Computed values

Calculations on monoclinic InGa₂Al₂Sb₅ [Cm] (under biaxial strain of +2.4% in the (010) plane, other dimensions fixed) with RPBE yield a calculated band-gap energy of 0.0 eV.
With PET-OMat-S (machine-learned potential), we obtain for cubic silver niobate [Pm3̄m] (remark: without LO-TO splitting) an ω_max(Γ) of 472 cm⁻¹.
Measurements on LiI (Fm-3m) find a highest zone-centre phonon of 144 cm⁻¹ (film, far-infrared transmission). With PBEsol, we obtain for rock-salt lithium iodide (at a pressure of 3 GPa) (remark: without LO-TO splitting) an ω_max(Γ) of 218 cm⁻¹.
With r²SCAN, we obtain for hexagonal Cs₃K₃MnO₄ [P6₃mc] a largest local spin magnetic moment μ_spin of 4.370 μ_B.
Calculations on trigonal Ga₃Al₃As₅Sb [P3m1] with SevenNet-l3i5 (machine-learned potential) yield a bulk modulus B0 of 59 GPa.
With WC, we obtain for tetragonal Mg₂TiMnO₆ [P4/mmm] (remark: not the ground state; doubtful) a DOS near EF (about ±0.2 eV) of 0.068 states/eV per atom and a spin polarization P close to the Fermi level of 57.90 %.
Calculations on InB3N3Sb [Pmm2] with revPBE+D3(BJ) yield a DOS near EF (about ±0.2 eV) of 0.185 states/eV per atom.
With MACE-MPA-0 (machine-learned potential), we obtain for tetragonal Sr₂ZrSnO₆ [P4/mmm] a volume of 14 Å^3/atom.
In the lab, unstrained VMoO5 (P4/n) shows a volume of 13.30 Å³/atom (diffraction). With rev-vdW-DF2, we obtain for tetragonal vanadyl molybdate [P4/n] (biaxially strained by -2.4% in the (001) plane) a volume of 13 Å^3/atom.
When AgZn (Pm-3m) is measured, the volume is 15.72 Å³/atom (diffraction). Calculations on β′-AgZn with LDA yield a volume of 15 Å^3/atom.
Calculations on trigonal Hg₂AgF₃ [P3̄m1] with SevenNet-0 (machine-learned potential) yield a volume of 16 Å^3/atom.
When GaAl3O6 (alloy, R-3c) is measured, the band gap is 7.88 eV (film, XPS energy-loss onset). With vdW-DF, we obtain for rhombohedral GaAl₃O₆ [R3] a calculated band-gap energy of 4.3 eV.
Calculations on rhombohedral Ga₂TeS [R3̄m] with PET-OMat-S (machine-learned potential) yield a lowest optical phonon frequency at Γ (imaginary shown as negative) of 41.98 cm⁻¹.
Calculations on orthorhombic CdZn₂O₃ [Imm2] (under biaxial strain of +1.5% in the (100) plane, other dimensions fixed) with PBE (remark: doubtful) yield an E_strained − E_unstrained of 4.627 meV/atom.
With PBEsol, we obtain for Fe2CoPd [P4/mmm] (on the lattice of Fe2CoNi) a magnetic moment per atom of 1.9 μB/atom.
When CeN (Fm-3m) is measured, the volume is 15.73 Å³/atom (diffraction). Calculations on cubic cerium nitride [Fm3̄m] with TPSS yield a volume of 16 Å^3/atom.
Measurements on TaSe2 (P63/mmc) find a = 3.46, c = 25.188 Å (4Hb). Measurements on TaSe2 (α) find a density of 8.6 g/cm³. With PBE+D3(BJ), we obtain for 4Hb-TaSe2 [P63/mmc] a lattice parameter along the a axis of 3.427 Å, a cell parameter along the c axis of 24.55 Å, a D_calc of 9.014 g cm⁻³, an average nearest-neighbor distance of 2.594 Å, a d_min(Ta–first shell) of 2.593 Å and a longest Ta–neighbour distance in the first coordination sphere of 2.594 Å.
Measurements on PbTiO3 (P4mm) find a formation enthalpy of -1194 kJ/mol (298 K, Kubaschewski's thermochemical tables). Calculations on cubic PTO (Pmmm prior to relaxation) with SevenNet-l3i5 (machine-learned potential) yield a heat of formation of -2.3 eV/atom.
Calculations on orthorhombic HfTi₂VSi₄ [Pmm2] with PBEsol yield a volume of 15 Å^3/atom.
Calculations on monoclinic CaZn₃O₄ [Cm] with PBEsol yield a D_calc of 4.776 g cm⁻³, an average nearest-neighbor distance of 1.995 Å, a lattice parameter along the a axis of 12.13 Å, a length of lattice vector b of 3.373 Å, a cell parameter along the c axis of 5.772 Å and a β (conventional cell) of 117.8 °.
Calculations on trigonal InGaP₂ [P3m1] with PET-OMat-S (machine-learned potential) yield a bulk modulus B0 of 65 GPa.
Calculations on monoclinic ScGaO₃ [C2/m] with GLLB-SC (remark: doubtful) yield a hole effective mass (harmonic mean over directions) of 1.580 mₑ.
With PBE, we obtain for cubic TaNbW₂ [F4̄3m] a DOS near EF (about ±0.2 eV) of 0.703 states/eV per atom, a mean magnitude of the group velocity on the Fermi surface of 6.788 10⁵ m/s, a GH of 74.84 GPa, an E_VRH of 203.6 GPa, an elastic tensor component C11 of 373.3 GPa and an elastic tensor component C12 of 177.1 GPa.
With LDA, we obtain for trigonal ReMoS₂Te₂ [P3m1] a DOS near EF (about ±0.2 eV) of 0.426 states/eV per atom.
With PBE, we obtain for tetragonal Zr₂Ge₂SO [P4mm] a volume of 16 Å^3/atom.
Measurements on unstrained LaAlO3 (perovskite, R-3c) find a band gap of 5.6 eV. With LDA, we obtain for rhombohedral LaAlO3 [R-3c] (+2% biaxial strain in the (11-20) plane) a calculated band-gap energy of 3.4 eV.
With optB86b-vdW, we obtain for Au2CuInSn4 [P2/m] (+2.25% uniaxial strain along [100]) a calculated band-gap energy of 0.0 eV.
With MACE-MPA-0+D3(BJ) (machine-learned potential), we obtain for monoclinic GeC₂O₆ [C2] a volume of 9 Å^3/atom.
Calculations on trigonal Cd₄S₃Te [P3m1] (biaxially strained by -1.2% in the (0001) plane) with r²SCAN yield an E_strained − E_unstrained of 2.526 meV/atom and a mean in-plane stress (negative in compression) of -1.079 GPa.
With PBEsol, we obtain for tetragonal PbGe₄ [I4̄m2] (biaxially strained by +2.4% in the (001) plane) a lattice parameter along the a axis of 4.280 Å, a cell parameter along the c axis of 29.30 Å, a D_calc of 6.159 g cm⁻³, an average nearest-neighbor distance of 2.560 Å, a d_min(Pb–first shell) of 2.700 Å and a longest Pb–neighbour distance in the first coordination sphere of 2.702 Å.
Calculations on trigonal titanium disulfide [P3̄m1] with GFN1-xTB (tight binding) (remark: doubtful: it relaxed to a cell whose proportions differ from the given one's by over 8%; without LO-TO splitting) yield an ω_max(Γ) of 312 cm⁻¹.
With r²SCAN, we obtain for CrFeN2 [P-4m2] a magnetic moment per atom of 0.5 μB/atom.